r2SCAN meta-GGA predicts that Li₃Cu₂Zn₄ (P3̄m1) has an α_V/3 at 300 K (r2SCAN, full QHA) of 27.3 10⁻⁶/K, a fraction of the positive contribution to thermal expansion canceled by modes with negative Grüneisen parameters at 300 K (r2SCAN) of 0.00 % and an Eα² at 300 K (Young's modulus E, mean linear CTE α from r2SCAN) of 53.2 J/(m³ K²).
r2SCAN meta-GGA gives YTaFe2Ru2Sn2 (P-4m2) a formation energy from the elements of -0.2 eV per atom.
r2SCANh predicts that Ga3Ge2AsSe3 (P21) has a calculated smallest valence-to-conduction band separation at the same k-point of 1.89 eV, a calculated band gap with SOC of 1.81 eV, a volumetric mass density of 5.08 g/cm³ and an energy relative to competing phases of 71 meV per atom.
r2SCAN meta-GGA predicts that DyHf₃Ir₂ (Pmc2₁) has an average volume per atom of 21 Å³/atom.
r2SCAN+rVV10 predicts that the (221) perovskite-type YRh₃B surface has a work function Φ of 4.2 eV.
r2SCAN meta-GGA predicts that Be11Si7O22N2 (P1) has a formation energy from the elements of -2.8 eV per atom.
r2SCAN meta-GGA gives CuAsTeSe (P2₁/c) a calculated smallest valence-to-conduction band separation at the same k-point of 0.45 eV.
the Boltzmann equation for a metal (r2SCAN, scaled by Ziman's formula, with PBEsol's spin-orbit correction) gives TaB (I41/amd) (spin-orbit: if heavy) a r2SCAN Ziman electron-phonon resistivity at 77 K, SOC-corrected where applicable of 1.51 μΩ cm.
When Ni2GeO4 (cubic, Fd-3m) is measured, the ordered moment is 2.2 μB (for Ni, 4.2 K). r2SCAN+U gives nickel orthogermanate (Ni₂GeO₄) (Pnma) a maximum local moment m_max of 1.71 Bohr magnetons, a μ_0M_s of 0.00 T and an energy of the lowest non-ferromagnetic order relative to the ferromagnetic state of -10 meV per magnetic atom.
r2SCAN meta-GGA predicts that Al₂Ge₂O₇ (C2/c) has a G of 67 GPa and a tensile modulus of 171 GPa.
In experiments on Hg2GeTe4 (I-4), the thermal conductivity is 1 W/(m K) (polycrystal, 323 K, less the electrons' part). Boltzmann equation in r2SCAN+rVV10 gives Hg₂GeTe₄ (I4̄) (temperature: 300) an average lattice thermal conductivity at 300 K from the Boltzmann transport equation with r2SCAN of 1.09 W m⁻¹ K⁻¹, a smallest eigenvalue of the κ_L tensor at 300 K (r2SCAN-BTE) of 0.78 W m⁻¹ K⁻¹, a κ_L anisotropy (max/min) at 300 K from the r²SCAN phonon BTE of 1.59, an average relative linewidth ⟨Γ/ω⟩ at 300 K from the r2SCAN phonon Boltzmann equation of 2.73 % and a ratio of coherence conductivity κ_c to total lattice thermal conductivity κ_L at 300 K (BTE with the r2SCAN functional) of 5.10 %.
r2SCAN+rVV10 gives Sr₄Bi₃ (I4̄3d) a bulk modulus of 33 GPa.
HSE06 hybrid DFT predicts that CuPt₃O₄ (Cmmm) has a calculated bandgap of 0.0 eV.
Meep, on r2SCAN with the gap of HSE06 gives ScWB₄ (Pbam) a polarization contrast ratio of the wire grid at a wavelength of 248 nm of 34.1 dB and a wire grid polariser transmission at 248 nm of 44 %.
r2SCAN+rVV10 predicts that Cu2Be13Te14 (Pm) has a G of 40 GPa and a tensile modulus of 99 GPa.
r2SCAN meta-GGA predicts that Ba₁₆ScGa₇Nb₈O₄₈ (Fm3̄m) has a volumetric mass density of 6.66 g/cm³, an energy relative to competing phases of 1 meV per atom and an E_coh per atom of 6.06 eV per atom.